At the r2SCAN level, YVS4 (space group I41/amd) shows a density of 3.079 g/cm^3, an average nearest-neighbor distance of 2.247 angstrom, an a-axis length of 8.932 angstrom, a c of 7.248 angstrom and an average distance from the S site to the atoms in its nearest-neighbour shell of 2.130 angstrom.
At the r2SCAN level, Ba6SnPb2Ge3 (space group C2) shows a density of 5.845 g/cm^3, an average nearest-neighbor distance of 3.215 angstrom, an a-axis length of 10.58 angstrom, a b of 12.36 angstrom, a c of 6.981 angstrom and a ∠(a, c) of the conventional cell of 101.5 °.
At the r2SCAN level, CdNbAu2 (space group P4/mmm) shows a density of 13.78 g/cm^3, an average nearest-neighbor distance of 2.900 angstrom, an a-axis length of 2.970 angstrom, a c of 8.187 angstrom and an avg. NN distance at the Au site (12 neighbors) of 2.945 angstrom.
At the rVV10 level, Co4S3OCl4 (space group P3m1) shows a density of 4.018 g/cm^3, an average nearest-neighbor distance of 2.168 angstrom, an a-axis length of 6.437 angstrom, a c of 5.641 angstrom and an average distance from the Co site to the atoms in its nearest-neighbour shell of 2.245 angstrom.
According to r2SCAN, LiMgCuSn (space group F-43m) has a density of 5.373 g/cm^3, an average nearest-neighbor distance of 2.778 angstrom, an a-axis length of 6.415 angstrom and an avg. NN distance at the Cu site (8 neighbors) of 2.778 angstrom.
According to r2SCAN, MgZnCd2Te3Se (space group Cm) has a density of 5.137 g/cm^3, an average nearest-neighbor distance of 2.649 angstrom, an a-axis length of 14.79 angstrom, a b of 4.461 angstrom, a c of 7.717 angstrom and a ∠(a, c) of the conventional cell of 99.73 °.
At the r2SCAN level, cubic BP (-1% strain applied along the [110] axis) shows a density of 2.996 g/cm^3, an average nearest-neighbor distance of 1.955 angstrom, a distance from boron to the closest atom in its first coordination shell of 1.955 angstrom, a distance from B to its farthest first-shell neighbor of 1.964 angstrom and a mean strain normal to the load axis of 0.105 %. Experimentally, unstrained BP (cubic, F-43m) has a density of 2.97 g/cm³ (theoretical density).
At the r2SCAN level, MgTiCu2 (space group P4/mmm) shows a density of 5.569 g/cm^3, an average nearest-neighbor distance of 2.645 angstrom, an a-axis length of 3.073 angstrom, a c of 6.293 angstrom and an avg. NN distance at the Ti site (8 neighbors) of 2.605 angstrom.
According to HSE06, Sr2RuAlO6 (space group Fm-3m) (+1% biaxial strain in the (001) plane) (remark: not the ground state) has a density of 5.787 g/cm^3, an average nearest-neighbor distance of 2.075 angstrom, a distance from aluminum to the closest atom in its first coordination shell of 1.884 angstrom, a distance from Al to its farthest first-shell neighbor of 1.934 angstrom and a lattice strain Δd/d0 of the (001) planes of -0.747 %.
According to r2SCAN, TiMo2Ga (space group P4/mmm) has a density of 8.387 g/cm^3, an average nearest-neighbor distance of 2.680 angstrom, an a-axis length of 3.791 angstrom, a c of 4.264 angstrom and an avg. NN distance at the Mo site (12 neighbors) of 2.795 angstrom.
At the r2SCAN level, ScBa2TaO6 (space group Amm2) shows a density of 7.013 g/cm^3, an average nearest-neighbor distance of 2.152 angstrom, an a-axis length of 8.315 angstrom, a b of 5.825 angstrom, a c of 5.833 angstrom and an avg. NN distance at the Ba site (3 neighbors) of 2.801 angstrom.
According to r2SCAN, Ti2ZrZn3 (space group P4/mmm) has a density of 6.533 g/cm^3, an average nearest-neighbor distance of 2.729 angstrom, an a-axis length of 3.184 angstrom, a c of 9.604 angstrom and an avg. NN distance at the Zr site (12 neighbors) of 2.984 angstrom.
At the r2SCAN level, YVO4 (space group Cmcm) shows a density of 3.784 g/cm^3, an average nearest-neighbor distance of 1.794 angstrom, an a-axis length of 5.781 angstrom, a b of 8.639 angstrom, a c of 7.165 angstrom and a minimum nearest-neighbour distance for V of 1.668 angstrom. In the lab, YVO4 (I41/amd) shows a density of 4.22 g/cm³ (298 K).
According to r2SCAN, Ba3MgO4 (space group P63/mmc) has a density of 5.576 g/cm^3, an average nearest-neighbor distance of 2.653 angstrom, an a-axis length of 7.334 angstrom, a c of 6.397 angstrom, an average bond length from Ba to its 6 closest atoms of 2.653 angstrom and an average bond length from Mg to its 6 closest atoms of 2.653 angstrom.
At the HSE06+D3 level, TiS3 (space group P21/m) shows a density of 3.241 g/cm^3, an average nearest-neighbor distance of 2.226 angstrom, an a-axis length of 4.945 angstrom, a b of 3.378 angstrom, a c of 8.900 angstrom and a ∠(a, c) of the conventional cell of 96.83 °. Experimentally, it has a density of 3.22 g/cm³ (pycnometry) and a = 4.968, b = 3.401, c = 8.81 Å (295 K, powder X-ray diffraction, on the paper's own axes).
At the PBEsol level, Ba2Ga (space group I4/mcm) shows a density of 4.658 g/cm^3, an average nearest-neighbor distance of 3.464 angstrom, an a-axis length of 8.021 angstrom, a c of 7.633 angstrom and an avg. NN distance at the Ga site (10 neighbors) of 3.534 angstrom.